CdAl2SnO6 in P-3m1, No. 164 / MACE-MPA-0+D3(BJ) (machine-learned potential) / atomic volume 11.6 A^3/atom
Mg2HgSeTe2 in I-4m2 / HSE06@PBE / calculated smallest valence-to-conduction band gap at the same k-point 1.590 eV
FeSb2S4 in Pnma, No. 62, under 3 GPa pressure / r2SCAN (remark: doubtful) / lattice parameter a 11.07 Å / lattice parameter b 3.618 Å / c-axis lattice parameter 13.46 Å / mass per unit volume 5.270 g/cm³ / mean nearest-neighbour (NN) spacing 2.347 Å [expt.: FeSb2S4 (berthierite, Pnma) at ambient pressure: density = 4.66 g/cm³ (calculated from cell data, X-ray cell); FeSb2S4 (orthorhombic berthierite, Pnma): a = 11.385, b = 3.765, c = 14.147 Å (Pnma setting, powder XRD, on the paper's own axes)]
SnSi2O6 in C222, on the lattice of GeSi2O6 / PBE0 / calculated band-gap energy 5.95 eV
Ti3NiSi4 in Pmc21, No. 26, -0.5% biaxial strain parallel to (001) / PET-MAD-S 1.6 (machine-learned potential) / energy relative to the unstrained structure 0.517 meV per atom / average in-plane stress (σxx + σyy)/2 (tensile > 0) -1.169 GPa
ZrSSe, sheet / PBE (remark: doubtful) / electron affinity χ 5.10 eV
TiVO4 in P21/c, No. 14, +1.5% (001) biaxial strain, out-of-plane dimension fixed / r2SCAN / net spin moment 0.17 μB/atom
Ga5AlAs6 in C222, No. 21, -2% biaxial strain parallel to (001) / PBE / atomic volume 23.4 A^3/atom